Simulation summary

Crystal & Symmetry & System & observed & Theory & Remark & Result \\
\hline
Ni$_5$Al$_3$ & Cmmm & - & - & PET-OMat-S (machine-learned potential) & without LO-TO splitting & highest phonon wavenumber at q = 0 (without LO–TO splitting) 394 cm^-1 \\
stannite Ag$_2$CdGeSe$_4$ & - & - & - & HSE & - & computed min. direct gap 0.846 eV; hole effective mass (harmonic mean over directions) 0.239 m0 \\
SrInAlTeSe$_3$ & Aem2 & - & - & GGA-PBEsol & - & cell volume per atom 29.3 A^3/atom \\
BaNi$_3$Li$_2$ & P6/mmm & - & - & HSE12s & - & electronic DOS in a window of about ±0.2 eV centered on the Fermi energy 0.229 states/eV per atom \\
AgCNS & Pnnm & under biaxial strain of +1.5% in the (001) plane & unstrained AgCNS (C2/c): highest zone-centre phonon = 2150 cm⁻¹ (powder, Raman) & r²SCAN & without LO-TO splitting & highest phonon wavenumber at q = 0 (without LO–TO splitting) 2177 cm^-1 \\
MnPt8 & I4/mmm & - & - & PBEsol+DMFT & - & largest long-lived d-shell local moment in the paramagnetic state 3.956 μB; largest instantaneous d-shell magnetic moment 4.060 μB \\
RhCuAl4 & P4/mcc & - & - & GGA-PBEsol & without LO-TO splitting & highest phonon wavenumber at q = 0 (without LO–TO splitting) 367 cm^-1 \\
MgHg$_6$Te$_7$ & R3m & - & - & BEEF-vdW & - & cell volume per atom 37.8 A^3/atom \\
NiGaGe & P4/nmm & - & - & SG4 & - & electronic DOS in a window of about ±0.2 eV centered on the Fermi energy 0.381 states/eV per atom \\
GdIr$_2$Ga$_2$ & I4/mmm & +2% strain applied along the [001] axis & - & PBEsol+U & - & electronic DOS in a window of about ±0.2 eV centered on the Fermi energy 0.521 states/eV per atom; spin polarization near E$_F$ -3.45 %; largest local spin magnetic moment μ$_{spin}$ 6.929 μB \\
NbV$_3$Ni$_2$ & Fmm2 & lattice fixed to that of Ta$_3$NbNi$_2$ & - & r²SCAN & - & electronic DOS in a window of about ±0.2 eV centered on the Fermi energy 1.203 states/eV per atom \\
MgK$_2$ZnH$_2$F$_4$ & I4/mmm & - & - & PET-MAD-S 1.6 (machine-learned potential) & doubtful: the cell and its end members may not have kept one structure & E$_{mix}$ (ref. MgK$_2$ZnF$_6$ and MgK$_2$ZnH$_6$, both Fm-3m) -34.80 meV/atom \\
Cu$_2$HgTiS$_4$ & I-42m & - & - & r²SCAN & - & computed min. direct gap 0.589 eV \\
YHg$_2$ & P6/mmm & - & - & r²SCAN & - & computed electronic band gap 0.00 eV \\
VNbSiGe & Pmm2 & lattice fixed to that of TiNbSiGe & - & HSE03 & - & computed electronic band gap 0.00 eV \\
Cu2ZnSiSe2Te2 & Fmm2 & +2% uniaxial strain along [001] & - & HISS & - & cell volume per atom 24.0 A^3/atom \\
Sr2Ca2Mg2AsP3 & Cm & - & - & r²SCAN & - & cell volume per atom 25.3 A^3/atom \\
TiP$_2$O$_6$F$_2$ & P-3m1 & under biaxial strain of +0.75% in the (0001) plane & - & optB88-vdW & - & computed electronic band gap 2.35 eV \\
LaMoO$_4$ & C2/c & - & - & GGA-PBEsol & - & lattice constant a 7.086 Å; unit-cell edge length b 11.43 Å; c 5.108 Å; D$_{calc}$ 6.197 g cm⁻³; nearest-neighbor distance averaged over all atoms 1.960 Å; angle between the a and c axes of the conventional cell 129.3 ° \\
YPd & Cmcm & - & - & GGA-PBEsol & - & dimensionless electron–phonon coupling λ$_{el}$-ph 0.266; electron mean free path (EMFP) at room temperature 8.892 nm \\
BaGe$_2$I$_6$ & R-3m & - & - & rVV10 & without LO-TO splitting & highest phonon wavenumber at q = 0 (without LO–TO splitting) 156 cm^-1 \\
IrRhZnAl & F-43m & under biaxial strain of -1.6% in the (110) plane & - & HSEsol+SOC & - & cell volume per atom 12.7 A^3/atom \\
Ge$_5$Sn$_3$ & R3m & - & - & AM05 & - & ΔE$_f$ 0.04 eV per atom \\
tin(II) telluride (SnTe) & Pnma & - & - & LDA & without LO-TO splitting & highest phonon wavenumber at q = 0 (without LO–TO splitting) 138 cm^-1 \\
Li$_2$Hg$_2$PSb & R3m & -1% strain applied along the [1-100] axis & - & HSE & - & computed electronic band gap 0.00 eV \\
B2Al2NP3 & C2 & - & - & HISS & - & computed electronic band gap 1.28 eV \\
ScAgCuIn & F-43m & under biaxial strain of -1% in the (001) plane & - & r²SCAN & - & electronic DOS in a window of about ±0.2 eV centered on the Fermi energy 0.358 states/eV per atom; average Fermi velocity 6.230 10⁵ m/s; strain energy E$_s$ 1.002 meV/atom; mean in-plane stress σ$_∥$ (positive = tensile) -0.816 GPa \\
LaPt$_2$Sn & R-3m & - & - & r²SCAN & doubtful & average Fermi velocity 6.729 10⁵ m/s \\
RaCaSe$_2$ & R-3m & - & - & GGA-PBEsol & - & electron effective mass 0.40 m0 \\
SrPdTe & P-6m2 & - & - & PET-MAD-S 1.6 (machine-learned potential) & - & cell volume per atom 26.8 A^3/atom \\
TaV$_3$CN & Imm2 & - & - & GGA-PBEsol & - & cell volume per atom 11.6 A^3/atom \\
Y$_4$AsBiSb$_2$ & Cmmm & - & - & LAK & doubtful: it includes the strain energy of another functional's geometry & E$_{mix}$ (ref. Y$_4$AsSb$_3$ and Y$_4$AsBi$_3$, both Cmmm) -7.696 meV/atom \\